Simulation summary

Calculations on Ti$_{5}$TaAl$_{2}$C$_{4}$ [P3m1] with DFT-PBEsol yield an average DOS within approximately ±0.4 eV of the Fermi level of 0.326 states/eV per atom, a Hill-averaged shear modulus G$_{H}$ of 138.9 GPa, a Young's modulus E in the Hill approximation of 330.2 GPa, a C$_{11}$ of 376.9 GPa, a C$_{12}$ of 81.02 GPa and a C$_{13}$ of 91.09 GPa. Calculations on MgSc$_{2}$Cd [Fm-3m] with DFT-r2SCAN yield a volume of 22.3 Å³/atom. Calculations on BaBi$_{2}$Al$_{2}$O$_{7}$ [R32] (ε$_{biax}$ = -1.5% in the (0001) plane) with DFT-HSE06 yield a calculated VBM–CBM gap of 4.59 eV. With DFT-HSE06, we obtain for ZrAgAu$_{4}$ [F-43m] an E$_{f}$ of -0.12 eV atom⁻¹. Calculations on ε-iron with DFT-r2SCAN yield a volume of 9.9 Å³/atom. Experiment gives Fe (Im-3m) a volume of 11.73 Å³/atom (diffraction). Calculations on La$_{4}$Ga$_{2}$Sn$_{3}$Ge$_{3}$ [C2] with DFT-PBEsol yield a lowest Γ-point phonon frequency excluding acoustic modes (imaginary reported as negative) of -37.11 1/cm. With DFT-PBEsol, we obtain for LaAg$_{2}$Zn [R-3m] a lowest Γ-point phonon frequency excluding acoustic modes (imaginary reported as negative) of 33.63 1/cm, a phonon-limited basal-plane resistivity at 300 K of 28.68 μΩ-cm, a c-axis ρ$_{e}$-ph at 300 K of 97.60 μΩ-cm, an electron-phonon coupling strength λ of 0.786 and an electronic MFP λ$_{e}$ (T = 300 K) of 3.388 nm. With DFT (LDA), we obtain for orthorhombic zinc silicon nitride [Pna2$_{1}$] (remark: doubtful: it includes the strain energy of another functional's geometry) an E$_{f}$ of -1.15 eV atom⁻¹. Calculations on Ag$_{2}$PtF$_{6}$ [R-3] with PET-MAD-S 1.6 (machine-learned potential) (remark: without LO-TO splitting) yield a highest-frequency Γ mode without LO–TO splitting of 578 1/cm. With RS-DDH, we obtain for magnesium metagermanate [C2/m] a calculated VBM–CBM gap of 5.89 eV. When MgGeO3 (Pbca) is measured, the optical gap is 5.68 eV (polycrystal, 295 K, diffuse reflectance). Calculations on W$_{2}$TiMoTe$_{8}$ [Pmm2] with rVV10 yield a lowest Γ-point phonon frequency excluding acoustic modes (imaginary reported as negative) of 21.19 1/cm. Calculations on Ti$_{2}$Zn$_{5}$Ir [I4/mmm] with DFT-PBEsol yield an average DOS within approximately ±0.4 eV of the Fermi level of 0.729 states/eV per atom and a Γ-point frequency of the computational cell's topmost phonon branch of 287.6 1/cm. Calculations on Zr2HfN3 [Immm] (on the lattice of Zr2NbN3) with DFT-r2SCAN yield an average nearest-neighbor distance of 2.244 Å and a mean Hf-site bond distance (CN = 6) of 2.239 Å. Calculations on CdBe$_{3}$Te$_{4}$ [R3m] with DFT-PBEsol (remark: without LO-TO splitting) yield a highest-frequency Γ mode without LO–TO splitting of 498 1/cm. With HISS+SOC, we obtain for HgCd2Zn3Te6 [P3m1] a C$_{13}$ of 29.20 GPa, a C$_{33}$ of 87.85 GPa, a C$_{44}$ of 17.62 GPa, a polycrystalline Poisson's ratio ν (Hill average) of 0.311, a longitudinal wave velocity of the polycrystalline aggregate of 3.480 km s⁻¹ and a transverse elastic wave velocity in the polycrystal of 1.822 km s⁻¹. Calculations on GaAlP2 [P2/m] with PET-OMAD-S (machine-learned potential) (remark: without LO-TO splitting) yield a highest-frequency Γ mode without LO–TO splitting of 454 1/cm. With DFT-r2SCAN, we obtain for MgZnSe$_{2}$ [R3m] (ε$_{biax}$ = -3% in the (0001) plane) a relative change in the (0001) interplanar spacing of 2.151 %. With r2SCAN+D3(BJ), we obtain for 2H-NbS2 [P63/mmc] (+1.2% biaxial strain in the (0001) plane) (remark: without LO-TO splitting) a highest-frequency Γ mode without LO–TO splitting of 396 1/cm. In the lab, unstrained NbS2 (3-layer polytype, R3m) shows a highest zone-centre phonon of 450 cm⁻¹ (Raman spectroscopy). With DFT-PBEsol, we obtain for TaRu$_{2}$Ti [Fm-3m] an electron-phonon coupling strength λ of 0.792 and an electronic MFP λ$_{e}$ (T = 300 K) of 4.186 nm. With DFT-HSE06, we obtain for Y$_{2}$Sc$_{2}$AlN$_{5}$ [R3m] (uniaxially strained by +1% along [1-100]) a calculated lowest direct band-gap energy E$_{dir}$ of 2.020 eV, an energy relative to the unstrained structure of 1.044 meV atom⁻¹ and an applied uniaxial stress (σ > 0 for tension) of 2.768 GPa. Calculations on BiAsTe$_{3}$ [P2$_{1}$/m] with MVS yield a calculated lowest direct band-gap energy E$_{dir}$ of 1.065 eV. With DFT-PBEsol, we obtain for Sc$_{3}$Pt$_{2}$In [P4/mmm] an average DOS within approximately ±0.2 eV of the Fermi level of 0.702 states/eV per atom, an isotropically averaged Drude plasma energy of 5.145 eV, a ħω_p,ab of 5.357 eV, a Drude plasma energy ħω_p along the c axis of 4.692 eV, a product of resistivity and electron mean free path, averaged over directions of 10.37 10⁻¹⁶ Ω m² and a resistivity–mean free path product in the basal plane of 9.772 10⁻¹⁶ Ω m². With DFT-r2SCAN, we obtain for Ag$_{2}$InGa [P4/mmm] a mass density of 8.838 g/cm³, an average nearest-neighbor distance of 2.892 Å, a length of lattice vector a of 2.997 Å, a c of 8.371 Å and a mean Ag-site bond distance (CN = 12) of 2.987 Å. Calculations on Sr$_{2}$Cr$_{2}$OSe$_{2}$F$_{2}$ [I4/mmm] (12 GPa) with PBEsol+SOC yield a net magnetic moment μ of 0.79 μB per atom. Calculations on Lu3Zr [Pm-3m] (on the lattice of Sc3Zr) with DFT-r2SCAN yield a lowest Γ-point phonon frequency excluding acoustic modes (imaginary reported as negative) of 111.3 1/cm, an electron-phonon coupling strength λ of 0.710 and an electronic MFP λ$_{e}$ (T = 300 K) of 2.329 nm. With DFT-r2SCAN, we obtain for Rb$_{2}$LiIrBr$_{6}$ [P-3m1] a m$_{e}$* of 1.01 mₑ. Calculations on BaCdCu$_{2}$Zn [I-4m2] (with the lattice vectors of BaCdAu$_{2}$Zn) with DFT-r2SCAN yield an average nearest-neighbor distance of 2.883 Å and a mean Cu-site bond distance (CN = 5) of 2.777 Å. With DFT-r2SCAN, we obtain for alpha-quartz GeO2 [P3121] (+1.6% uniaxial strain along [1-100]) a length of lattice vector a of 5.042 Å, a c of 5.660 Å, a mass density of 4.228 g/cm³, an average nearest-neighbor distance of 1.743 Å, a smallest first-neighbour distance of oxygen of 1.742 Å and a distance from oxygen to the furthest atom in its first coordination sphere of 1.749 Å. Experiment gives unstrained GeO2 (hexagonal, P3121) a density of 4.25 g/cm³ (298 K). Experiment gives unstrained GeO2 (trigonal, P3121) a = 4.985, c = 5.648 Å. With SevenNet-l3i5+D3(BJ) (machine-learned potential), we obtain for triclinic Hf2TeSeS8 [#2] a bulk elastic modulus of 44 GPa. With LAK, we obtain for Ac$_{4}$Se$_{3}$SCl$_{4}$ [P-43m] a calculated VBM–CBM gap of 3.93 eV. With PET-OMAD-S (machine-learned potential), we obtain for In2NAs [P-4m2] a volume of 21.2 Å³/atom. Calculations on Li$_{4}$BaSb$_{2}$ [R-3m] with DFT-r2SCAN yield a calculated VBM–CBM gap of 0.86 eV.